First-principles data

Zr2C [P-3m1]
functional: PBEsol
V/N: 16.9 A^3/atom

Zr$_3$NiCu$_2$Al$_3$ [P-62m]
functional: MS2
V/N: 16.1 A^3/atom

LaAgMg$_4$In [P4/mmm]
functional: PBEsol
incompressibility: 48 GPa

Na$_2$HgCl$_2$Br$_2$ [C2]
functional: PBEsol
remark: doubtful
reciprocal of the direction-averaged inverse hole effective mass: 1.004 m_0

MgHg$_2$Be$_3$S$_6$ [Cm]
functional: GW (G0W0 from r2SCAN)
calculated electronic band gap: 2.89 eV

Heusler FeCo2Ge [Fm-3m]
functional: HSEsol
calculated electronic band gap: 0.00 eV

IrSiS [P2$_1$/c]
functional: r2SCAN+rVV10
V/N: 15.8 A^3/atom

LiAuH$_2$ [R-3m]
functional: PBEsol
remark: without LO-TO splitting
maximum zone-center phonon frequency (no LO-TO splitting): 2005 cm⁻¹

alpha-rhombohedral elemental boron, pressure: 7.5 GPa
functional: r²SCAN
cell length a: 4.844 Å
cell length c: 12.39 Å
mass per unit volume: 2.566 g/cm3
average distance from each atom to its closest neighbor: 1.706 Å
shortest B–neighbor distance in the first coordination shell: 1.649 Å
longest B–neighbour distance in the first coordination sphere: 1.977 Å
measured: B (alpha-rhombohedral, R-3m) at ambient pressure: a = 4.909, c = 12.57 Å (single crystal, 90 K, hexagonal setting, single-crystal X-ray diffraction); B (β, R-3m) at ambient pressure: density = 2.3 g/cm³

Mg$_3$ZnN [Pm-3m]
functional: PBEsol
N(E) within ~0.2 eV of E$_F$: 0.328 states/eV per atom
VRH shear modulus G: 52.11 GPa
aggregate Young's modulus Y (VRH): 126.8 GPa
c$_{11}$: 132.8 GPa
c$_{12}$: 45.73 GPa
c$_{44}$: 58.75 GPa

potassium aurate(III) [Cmcm]
functional: HSE06
calculated E$_g$^dir: 3.848 eV

Y$_3$PdLiAg [I4/mmm]
functional: PBEsol
N(E) within ~0.4 eV of E$_F$: 0.835 states/eV per atom
VRH shear modulus G: 29.68 GPa
aggregate Young's modulus Y (VRH): 77.31 GPa
largest normal-mode wavenumber at the simulation cell's Brillouin-zone center: 330.1 cm⁻¹
E$_{mix}$ (ref. Y$_3$PdAg$_2$ and Y$_3$PdLi$_2$, both P4/mmm): -20.99 meV atom⁻¹
ν$_H$: 0.302

Cs$_2$CoCl$_6$ [Fm-3m]
functional: r²SCAN
remark: doubtful: the run may have ended in a false, metastable or unconverged electronic or spin state
N(E) within ~0.4 eV of E$_F$: 1.034 states/eV per atom
spin polarization near the Fermi level: -49.61 %

SiGe3N4 [Pm]
functional: PBEsol
enthalpy of formation: -0.26 eV/atom

MnAu$_3$S$_4$ [I-42m]
functional: LDA
N(E) within ~0.4 eV of E$_F$: 0.567 states/eV per atom
spin polarization near the Fermi level: 28.58 %
max. atomic spin moment m$_s$: 1.783 Bohr magnetons

Au3NbSe2Te2 [Cmm2], on the lattice of Ag3NbSe2Te2
functional: SevenNet-0 (machine-learned potential)
remark: without LO-TO splitting
maximum zone-center phonon frequency (no LO-TO splitting): 245 cm⁻¹

Li$_2$CrOBr$_5$ [Cm]
functional: TM
max. atomic spin moment m$_s$: 1.026 Bohr magnetons

Ag$_2$GeTe$_2$Se [Cmc2$_1$], in the Ag$_2$GeTe$_2$S lattice
functional: PBEsol
remark: without LO-TO splitting
maximum zone-center phonon frequency (no LO-TO splitting): 248 cm⁻¹

MgLaNiSi$_2$ [I-4m2]
functional: PBEsol
ν$_H$: 0.236
polycrystalline longitudinal elastic wave velocity v$_l$: 5.993 km/s
transverse sound velocity v$_t$ of the polycrystalline aggregate: 3.524 km/s
Debye temperature from elastic constants: 444.4 K

KRb3F8 [Immm]
functional: PET-MAD-S 1.6 (machine-learned potential)
remark: doubtful: the cell and its end members may not have kept one structure
E$_{mix}$ (ref. RbF$_2$ and KF$_2$, both I4/mmm): 3.581 meV atom⁻¹

Ti2CN [P63/mmc]
functional: r²SCAN
phonon-limited in-plane resistivity ρ$_{ab}$ at 300 K: 28.27 μΩ-cm
c-axis resistivity due to electron-phonon scattering at 300 K: 31.74 μΩ-cm
electron-phonon coupling constant λ: 0.579
mean free path of electrons at 300 K: 4.038 nm

2H delafossite copper aluminum dioxide, [1-100] axis strained uniaxially by -1.5%
functional: PBEsol
V/N: 9.8 A^3/atom
measured: unstrained CuAlO2 (P63/mmc): volume = 9.99 Å³/atom (diffraction)

CaAuAgSi$_2$ [F222]
functional: HSE06
V/N: 19.0 A^3/atom

CsRbCd$_2$Sb$_2$ [P4mm]
functional: PBEsol
calculated electronic band gap: 0.00 eV